First-principles data

With DFT (r2SCAN), we obtain for LaSbSiO6 [P312, no. 149] a net magnetization of 0.00 μB per atom.

With hybrid DFT (HSE06), we obtain for WTeO6 [R-3] a calculated VBM–CBM gap of 3.39 eV.

With DFT (r2SCAN), we obtain for Li2In [Cmcm, no. 63] a mean atomic volume of 18.6 Å3/atom.

Calculations on half-Heusler MgAuSn with r2SCAN with the coupling to phonons yield a linear specific heat coefficient at the r2SCAN level of 3.07 mJ/(mol K²).

With DFT (r2SCAN), we obtain for NaBi2InO6 [R3, no. 146] an incompressibility of 107 GPa.

With DFT (r2SCAN), we obtain for PtCu4Al2 [C2/m, no. 12] a mean atomic volume of 12.8 Å3/atom.

With hybrid DFT (HSE06), we obtain for defect stannite ZnIn2Se4 a calculated VBM–CBM gap of 1.81 eV. Experimentally, ZnIn2Se4 (I-42m) has a band gap of 1.82 eV (film, 293 K, optical absorption).

With r2SCAN+rVV10, we obtain for RbKI3 [Cm, no. 8] a net magnetization of 0.00 μB per atom.

Calculations on AlBS4 [C2/m] with DFT (r2SCAN) yield an E_form of -0.63 eV/atom.

With rev-vdW-DF2, we obtain for Hf2BiH2 [P-3m1, no. 164] a net magnetization of 0.00 μB per atom.

With strained cells' stresses (r2SCAN+rVV10), we obtain for MgIBr [R3m, no. 160] an AMSET input longitudinal modulus of 35 GPa.

Calculations on Rb [P63/mmc, no. 194] with DFT (r2SCAN) yield an E_form of 0.00 eV/atom.

With hybrid DFT (HSE06), we obtain for ScOI [C2/m] a calculated minimum direct energy gap of 3.30 eV.

With r2SCAN+rVV10, we obtain for double perovskite Ba2YSbO6 [Fm-3m, no. 225] an E_form of -3.03 eV/atom.

Calculations on TlZnF3 [Pm-3m] with DFT (r2SCAN) yield an E_form of -2.35 eV/atom.

With hybrid DFT (HSE06), we obtain for NaCdBr3 [R3c, no. 161] a calculated VBM–CBM gap of 3.35 eV.

Calculations on Sr2Mg2AgP3 [P63/mmc, no. 194] with DFT (r2SCAN) yield a mean atomic volume of 23.3 Å3/atom.

With r2SCAN+rVV10, we obtain for Rb2SeI2Cl4 [I4/m] a mean atomic volume of 32.0 Å3/atom.

With DFT (r2SCAN), we obtain for K2Rh3S6 [P-31m, no. 162] a ρ_calc of 4.03 g cm⁻³, a crystal binding energy relative to isolated atoms of 4.08 eV/atom and a density of states at the Fermi energy of 0.81 per eV per atom.

With DFT (r2SCAN), we obtain for HgTiO3 [C2/m, no. 12] an E_form of -2.14 eV/atom.

Calculations on inverse Heusler Fe2RuGe with DFT (r2SCAN) yield a maximum on-site magnetic moment of 2.93 Bohr magnetons, a magnetisation μ0M of 1.25 T, a modulus of the electron spin polarization P(EF) of 42 % and a magnetic energy difference ΔE = E_other − EFM (lowest-energy other order) of 90 meV per magnetic atom. Measurements on Fe2RuGe (alloy, disordered inverse Heusler (XA, Hg2CuTi type), F-43m) find an ordered moment of 2.49 μB (for Fe, 300 K, neutron powder diffraction).

Calculations on Bi2OS2 [P4/nmm, no. 129] with derived from perturbation theory for the dielectric response (r2SCAN) yield an in-plane optical anisotropy Δn of 0.000.

Calculations on PdCuH [P4/mmm, no. 123] with r2SCAN with the coupling to phonons yield a linear specific heat coefficient at the r2SCAN level of 1.55 mJ/(mol K²).

With DFT (r2SCAN), we obtain for NiPdSb2 [P-3m1, no. 164] a flat-surface absorptance averaged over the solar spectrum of 34 %, a −ε1/ε2 at 350 nm of 0.09, a reflectance R at λ = 350 nm of 47 %, a visible light transmittance of a film 10 nm thick of 28 % and a 350 nm reflectivity contrast between light polarizations of 9 points.